At the r2SCAN level, CuAu-ordered Ga₂PAs shows a heat of formation of -0.5 eV atom⁻¹.

At the PBE level, Cu2ZnSnS4 [I-4] (remark: doubtful: the gap is so narrow that the bands may be crossed or inverted) shows a theoretical minimum direct energy gap of 0.040 eV.

At the PET-OMat-S+D3(BJ) (machine-learned potential) level, W₂S₃Se [Pmm2] shows an atomic volume of 18 Å^3/atom.

According to PBE+D3(BJ), Na₅LiSe₆ [P6̄2m] (remark: doubtful: it includes the strain energy of another functional's geometry) has a heat of formation of -0.8 eV atom⁻¹.

At the PBE level, PtCu2 [P-3m1] (+1% biaxial strain in the (0001) plane) shows a frequency of the lowest Γ-point optical mode (negative values denote imaginary frequencies) of 78.98 cm-1.

According to r2SCAN, La₂ScGaO₆ [P4/mmm] has a m_e* of 0.66 m_e.

At the r²SCAN+D3(BJ) level, LiCH3O3 [Pna21] shows a m_e* of 2.88 m_e.

According to PBEsol, Hg-1223 (HgBa₂Ca₂Cu₃O₈) has an atomic volume of 15 Å^3/atom.

At the PBE+D3 level, Mg₃ZnO₄ [Pm3̄m] (ε = +1% along [110], all other strain components zero) shows a theoretical energy band gap of 2.0 eV.

According to GFN1-xTB (tight binding), Al₂Ga₂P₂AsSb [Cm] ((100) plane strained biaxially by -0.5%) has an atomic volume of 23 Å^3/atom.

According to PBEsol+U, HfVO4 [Cm] (remark: doubtful) has a m_e* of 4.46 m_e.

According to PET-OMAD-S (machine-learned potential), B₂AsSb [P3m1] ((0001) plane strained biaxially by -2.4%) has a frequency of the lowest Γ-point optical mode (negative values denote imaginary frequencies) of 100.5 cm-1.

According to PET-MAD-S 1.6 (machine-learned potential), Z-phase NbCrN has a frequency of the lowest Γ-point optical mode (negative values denote imaginary frequencies) of 139.8 cm-1.

According to PBE, Cu₂AlSb [Pmn2₁] ([001] axis strained uniaxially by -1.5%) has an a-axis lattice constant of 4.107 angstrom, a unit-cell parameter b of 6.655 angstrom, a c of 4.964 angstrom, a density of 6.752 g/cm^3, an average distance from each atom to its closest neighbor of 2.543 angstrom and a shortest bond length from Al to its first coordination sphere of 2.508 angstrom.

According to LAK, PbSrSn₂O₆ [P6̄m2] has a m_e* of 0.69 m_e.

According to PBE, CoNi3Ge2Si2 [Pm] (+0.8% biaxial strain in the (010) plane) has an a-axis lattice constant of 5.409 angstrom, a unit-cell parameter b of 3.242 angstrom, a c of 5.870 angstrom, a density of 7.040 g/cm^3, an average distance from each atom to its closest neighbor of 2.319 angstrom and a shortest bond length from Si to its first coordination sphere of 2.273 angstrom.

According to PBE, TaNbN2 [Cm] has a density of 11.46 g/cm^3, an average distance from each atom to its closest neighbor of 2.229 angstrom, an a-axis lattice constant of 10.24 angstrom, a unit-cell parameter b of 5.782 angstrom, a c of 5.120 angstrom and a lattice angle β of the conventional cell of 120.0 degrees.

According to PBE+U, NbNi5O8 [C2/m] has an atomic volume of 11 Å^3/atom.

At the GFN1-xTB (tight binding) level, rutile titania [P4₂/mnm] ((001) plane strained biaxially by +1%) shows a frequency of the lowest Γ-point optical mode (negative values denote imaginary frequencies) of -172.5 cm-1.

According to r2SCAN, LuBa₂Cu₃O₆ [P4/mmm] has an a-axis lattice constant of 3.831 angstrom, a c of 11.92 angstrom, a density of 6.988 g/cm^3, an average distance from each atom to its closest neighbor of 2.070 angstrom, a shortest bond length from Cu to its first coordination sphere of 1.803 angstrom and a maximum distance from Cu to its first-shell neighbors of 1.923 angstrom. Experimentally, it has a = 3.84, c = 11.841 Å (diffraction).

According to PBEsol+D3(BJ), AgCuSn [I4/mmm] has a N(E) within ~0.2 eV of E_F of 0.281 states/eV per atom.

At the PBEsol level, YGaAl₂O₆ [Pm] (in the InGaAl₂O₆ lattice) shows a theoretical minimum direct energy gap of 2.920 eV.

At the PBE level, AgLi₂F₃ [I4/mmm] shows a m_h* (harmonic average over directions) of 1.206 m_e.

At the HSE03 level, Ba₃In₂O₅F₂ [I4/mmm] shows a theoretical minimum direct energy gap of 4.184 eV.